* ZnSnF₆ [#148]: PET-OMat-S (machine-learned potential) volume 15 Å³ per atom; vs measured: volume = 13.55 Å³/atom (diffraction)
* ordered Cd₀.₇₅Mg₀.₂₅O [#47]: LDA density of states within about 0.2 eV of the Fermi level 0.089 states/eV per atom
* GaScAl3N5 [P1]: r²SCAN formation energy -1.4 eV per atom
* WO₂ [#225], biaxial ε∥ = +1%, (001) plane: HSE06 density of states within about 0.2 eV of the Fermi level 0.560 states/eV per atom, mean Fermi velocity 2.125 10⁵ m/s, energy relative to the unstrained cell -37.56 meV/atom, mean in-plane stress, positive in tension -8.006 GPa
* La₂PdZnAs₂O₂ [#115]: r²SCAN density of states within about 0.2 eV of the Fermi level 0.442 states/eV per atom
* BiScSeTe2 [R-3m]: rVV10 lowest optical phonon at the zone centre (negative if imaginary) 16.17 cm⁻¹
* Cs2LiBiCl6 [Fm-3m]: HSE06@PBE calculated band gap 4.5 eV
* Ti₄PdAg [#65]: LDA formation energy -0.3 eV per atom
* NbMn [#221]: HSE06 calculated band gap 0.0 eV
* TlSe-type TlInTe₂, at 6 gigapascals: r²SCAN lowest optical phonon at the zone centre (negative if imaginary) 33.36 cm⁻¹
* ordered Sc₀.₆In₀.₄N [#139]: LDA (remark: doubtful: the gap is so narrow that the bands may be inverted) electron effective mass 0.27 electron masses
* LaAsO4 [I41/amd]: PBEsol0 calculated band gap 6.7 eV
* YAlO3 [Pmc21]: PBEsol formation energy -3.3 eV per atom; vs measured: YAlO3 (perovskite, Pnma): formation enthalpy = -1813.4 kJ/mol (298 K)
* Nb₂FeMn [#225]: HSE06 calculated band gap 0.0 eV
* TiCuZnAl [#47]: LDA density of states within about 0.2 eV of the Fermi level 0.665 states/eV per atom, mean Fermi velocity 3.662 10⁵ m/s
* BaMg₄Pb₂Si [#123]: HSE06 volume 27 Å³ per atom
* ordered Mg₀.₅Hg₀.₅Se [#160]: PET-OMat-S (machine-learned potential) volume 29 Å³ per atom
* NbB₄ [#194]: HSE06 volume 9 Å³ per atom
* Ca₃La₃Rh₃Pd₂Pt [#5]: r²SCAN density of states within about 0.4 eV of the Fermi level 0.342 states/eV per atom, highest zone-centre vibration of the computed cell 190.9 cm⁻¹, energy of mixing from CaLaRhPt and CaLaRhPd in the Amm2 structure -1.260 meV/atom
* Ga₄NP₂Sb [#115]: TM density of states within about 0.2 eV of the Fermi level 0.096 states/eV per atom
* Lu₆P₃TeSe₂ [#12]: r2SCAN+D3(BJ) volume 22 Å³ per atom
* TlRhF₆ [#148]: r2SCAN0 calculated smallest direct gap 4.467 eV
* Sc4YAlN6 [Amm2]: PET-OMat-S (machine-learned potential) volume 12 Å³ per atom
* Al₃PO₇ [#160]: r²SCAN volume 10 Å³ per atom
* ZrSnO₄ [#119]: rigid-ion Morse (force field) volume 14 Å³ per atom
* Hg₃MgSe₂Te₂ [#160]: r²SCAN density 6.796 g/cm³, mean distance to the nearest neighbour 2.709 Å, lattice constant a 4.482 Å, lattice constant c 43.78 Å, mean distance from the Mg site to its 4 nearest neighbours 2.699 Å
* ordered HgSe₀.₇₅S₀.₂₅ [#215]: AM05 (remark: doubtful: it includes the strain energy of another functional's geometry) energy of mixing from HgSe and HgS in the F-43m structure 3.717 meV/atom
* WRuNi2 [P4/mmm]: r²SCAN resistivity times mean free path, ρλ (in the basal plane) 10.81 10⁻¹⁶ Ω m², resistivity times mean free path, ρλ (along c) 12.75 10⁻¹⁶ Ω m²
* Heusler FeCo₂Ge [#225]: LDA density of states within about 0.2 eV of the Fermi level 1.496 states/eV per atom, mean Fermi velocity 1.806 10⁵ m/s, spin polarisation near the Fermi level -71.23 %, largest spin moment on one atom 2.526 μB
* LuTaAs₂ [#194]: LDA (remark: doubtful: it includes the strain energy of another functional's geometry) formation energy -0.9 eV per atom
* Mg₃Al₂O₆ [#160]: LDA hole mass (harmonic mean over directions) 3.036 m_e
* ScPtRhZn [#119]: SCAN+rVV10 volume 15 Å³ per atom